First-principles data

[PBE] GeSiCSn (space group R3m), -3% biaxial strain in the (0001) plane: mean atomic volume = 18 A^3/atom
[PBEsol] Li4BN2Cl (space group No. 123): mean atomic volume = 17 A^3/atom
[PBE+D3(BJ)] MoW2NbS8 (space group No. 25): mean atomic volume = 18 A^3/atom
[LDA] TiO2 (space group Fd-3m), +2.25% biaxial strain in the (001) plane: mean atomic volume = 24 A^3/atom; vs measured: unstrained TiO2 (P42/mnm): volume = 10.41 Å³/atom (diffraction)
[PET-OMat-S (machine-learned potential)] CdCoO3 (space group P4/mmm): mean atomic volume = 11 A^3/atom
[LAK] Sr2SnTiO6 (space group Pmm2): mean atomic volume = 13 A^3/atom
[PBEsol] VHfO4 (space group No. 166): mean atomic volume = 10 A^3/atom
[r2SCAN] Rb3NaH4 (space group No. 47), Pmmm order: mean atomic volume = 24 A^3/atom
[PBEsol] WHfN2 (space group No. 187), +4.5% biaxial strain in the (0001) plane: mean atomic volume = 11 A^3/atom
[r2SCAN] Cu2CN2 (space group No. 139): mean atomic volume = 12 A^3/atom
[PBEsol] AuCuSn2 (space group P-3m1), +3.6% uniaxial strain along [0001]: mean atomic volume = 21 A^3/atom
[MACE-MPA-0 (machine-learned potential)] PbCaZrTiO6 (space group F-43m): mean atomic volume = 13 A^3/atom
[PBEsol] CaBe2Ge2-type Pt2SrAs2, -3% biaxial strain in the (001) plane: mean atomic volume = 19 A^3/atom
[GFN1-xTB (tight binding)] SiGe (space group No. 6): mean atomic volume = 23 A^3/atom
[PBE+D3(BJ)] In6Te2Se3S (space group No. 8): mean atomic volume = 31 A^3/atom
[PBE] Mg4SnSiO8 (space group F-43m), -1.5% biaxial strain in the (001) plane: mean atomic volume = 11 A^3/atom
[PET-MAD-S 1.6 (machine-learned potential)] In4Sb3As (space group No. 215): mean atomic volume = 33 A^3/atom
[PBEsol] SnGaMo3Zr3 (space group No. 146), at 12 GPa: mean atomic volume = 17 A^3/atom
[LDA] HfSSe (space group No. 156), +1.5% biaxial strain in the (0001) plane: mean atomic volume = 23 A^3/atom
[Stillinger-Weber (force field)] CdHgTe2 (space group No. 115): mean atomic volume = 34 A^3/atom
[r2SCAN+D3(BJ)] Al2Ge4O11 (space group No. 2), +0.5% uniaxial strain along [010]: mean atomic volume = 13 A^3/atom
[AM05] Pt2Ga3 (space group P-3m1): mean atomic volume = 16 A^3/atom; vs measured: volume = 15.95 Å³/atom (diffraction)
[PBEsol] AgCsF2 (space group No. 123): mean atomic volume = 21 A^3/atom
[PBEsol] half-Heusler ScNiSb (space group F-43m): mean atomic volume = 18 A^3/atom